Simulation summary

| crystal | symmetry | system | method | remark | result | expt. |
|---|---|---|---|---|---|---|
| Pd$_{7}$Ni$_{2}$Sn$_{2}$Sb | P-3m1, No. 164 | on the lattice of Cu7Ni2Sn2Sb | PBEsol | - | calculated VBM–CBM gap 0.00 eV | - |
| hexagonal CdS | - | - | PBEsol | without LO-TO splitting | top zone-centre optical mode 296 cm⁻¹ | CdS (F-43m): highest zone-centre phonon = 246 cm⁻¹ (film, 4.1 nm, 100 K, in situ resonant Raman) |